- CdI2-type HfSe<sub>2</sub>, 2D form, 5-layer-thick film: HSE06@PBE electron affinity 4.76 eV
- InGaAsBi [Pmm2], Sn substituting for In, 25% Sn: LDA density of states within about 0.4 eV of the Fermi level 0.188 states/eV per atom
- Al<sub>2</sub>Ga<sub>4</sub>P<sub>3</sub>As<sub>3</sub> [P1]: PBEsol hole mass (harmonic mean over directions) 0.189 m_e, shear modulus (Hill average) 45.86 GPa, Young's modulus (Hill average) 115.0 GPa, highest zone-centre vibration of the computed cell 417.6 cm⁻¹, Poisson's ratio (Hill average) 0.253, Vickers hardness (empirical estimate) 6.925 GPa
- shandite-type Rh<sub>3</sub>Pb<sub>2</sub>Se<sub>2</sub>, S<sub>Se</sub> center, 1/8 substitution: PBEsol substitution energy -0.32 eV
- Hf-Nb compound HfNb<sub>2</sub> [P-3m1]: PBE (remark: doubtful: it includes the strain energy of another functional's geometry) energy of formation 0.08 eV/atom
- cadmium zinc oxide (CdZn<sub>3</sub>O<sub>4</sub>) [P3m1], (11-20) face, thickness t = 8.4 Å: r2SCAN+D3(BJ) (remark: doubtful: it includes the strain energy of another functional's geometry) surface energy 1.07 J/m2
- aluminum arsenide (AlAs), Si<sub>As</sub> center, 1/27 substitution: revPBE (remark: doubtful) net spin moment of the cell 0.126 μB, largest spin moment on one atom 0.014 μB
- rock-salt BaS [Fm-3m], (110) surface, 20.2 Å film: revPBE+D3 computed smallest direct gap 1.957 eV; vs measured: bulk BaS (NaCl type, Fm-3m): smallest direct gap = 3.94 eV (single crystal, 2 K, direct gap at X point)
- hafnium titanium nitride (Hf<sub>4</sub>TiN<sub>5</sub>) [I4/mmm]: r2SCAN density of states within about 0.4 eV of the Fermi level 0.332 states/eV per atom
- Ge<sub>2</sub>STe [Pm], neutral Ge<sub>Te</sub> center, cell size N<sub>atoms</sub> = 32: PBEsol mean outward shift of the defect site's first shell of neighbours -0.171 Å, largest shift of a host atom 0.231 Å
- orthorhombic NiGe(0 1 0) [Pnma], thickness t = 3.5 Å: r2SCAN (remark: doubtful: it includes the strain energy of another functional's geometry) surface energy 1.35 J/m2
- δ3-MoN, neutral V<sub>Mo</sub> center (site 2 of 2), 32-atom cell, N-rich growth conditions: PBEsol defect formation energy 0.22 eV
- Co-Cu-Sn compound CoCuSn<sub>2</sub> [P-3m1], (10-10) face, thickness t = 10.3 Å: PBEsol surface energy 1.25 J/m2
- famatinite (Cu<sub>3</sub>SbS<sub>4</sub>), neutral V<sub>Cu</sub> center (site 1 of 2), cell size N<sub>atoms</sub> = 32: PBE density of states within about 0.4 eV of the Fermi level 0.343 states/eV per atom
- gallium indium oxide (GaInO<sub>3</sub>) [R-3]: r2SCAN computed band gap 2.43 eV; vs measured: GaInO3 (β-Ga2O3 type, C2/m): band gap = 3.3 eV (approximate)
- Ga<sub>2</sub>AlP<sub>2</sub>Sb, (11-20)-oriented slab, thickness: approx. 8 Å, indexing: ordered cell: TPSS ionization energy 5.03 eV
- Pd-Ni compound PdNi<sub>4</sub> [R-3m], (10-11) face, thickness t = 4.4 Å: MACE-MPA-0 (machine-learned potential) surface energy 1.98 J/m2
- zirconium tin sulfide (ZrSnS<sub>4</sub>), 2D form: LAK ionization energy 7.01 eV
- Cu3BiSe2O8Cl [Pmmn], neutral Cu-on-Se antisite, 30-atom cell: PBE+D3(BJ) mean outward shift of the defect site's first shell of neighbours 0.220 Å, largest shift of a host atom 0.359 Å
- cubic antiperovskite Li<sub>3</sub>OCl, N<sub>O</sub> center, 1/8 substitution: SevenNet-0 (machine-learned potential) substitution energy 5.35 eV
- Ba4ZrPb3O12 [Im-3m]: LDA energy of formation -2.47 eV/atom
- WSSe [P-3m1], sheet, 3 layers: PBE+D3(BJ) computed band gap 0.90 eV; vs measured: WSSe (P3m1): optical gap = 1.84 eV (film, 1 layer, photoluminescence band centre)
- Pt-Cu compound PtCu<sub>3</sub> [P2/m]: r2SCAN density of states within about 0.2 eV of the Fermi level 0.324 states/eV per atom
- MnS2 [P-1]: r2SCAN+rVV10 (remark: doubtful: the gap is so narrow that the bands may be inverted) hole mass (harmonic mean over directions) 1.067 m_e
- ilmenite-type NaNbO<sub>3</sub>(10-11), thickness t = 17.9 Å: r2SCAN computed band gap 4.27 eV; vs measured: bulk NaNbO3 (Pbcm): band gap = 3.28 eV (approximate)
- AuCu2I3 [P3m1], neutral Cu vacancy (site 2 of 4), 36-atom cell: PBE+D3(BJ) (remark: doubtful) net spin moment of the cell 0.281 μB, largest spin moment on one atom 0.048 μB
- Ge<sub>2</sub>SSe [P2<sub>1</sub>/m], 2D form, 3-layer-thick film: WC mean electron mass 0.31 m_e
- SiO2, (100) film, about 8 Å thick: PBE+D3(BJ) ionization energy 8.61 eV
- alpha-GeSe, 2D form, 3-layer-thick film: PBE0@PBE electron affinity 3.13 eV; vs measured: GeSe (Pnma): electron affinity = 4.27 eV (ionisation energy less the band gap)
- rhombohedral Sb<sub>2</sub>Se<sub>3</sub>, 2D form, layer number N = 1: r2SCAN+D3(BJ) cleavage energy 0.33 J/m2
- scandium aluminum indium nitride (Sc<sub>6</sub>AlInN<sub>8</sub>) [Pmm2]: r2SCAN volume 11.3 Å³/atom
- 6H-SiC, neutral V<sub>C</sub> center (site 3 of 3), cell size N<sub>atoms</sub> = 48: PBE0@PBE computed widest gap near the Fermi level 1.084 eV; vs measured: undoped SiC (6H, P63mc): band gap = 3.03 eV (300 K)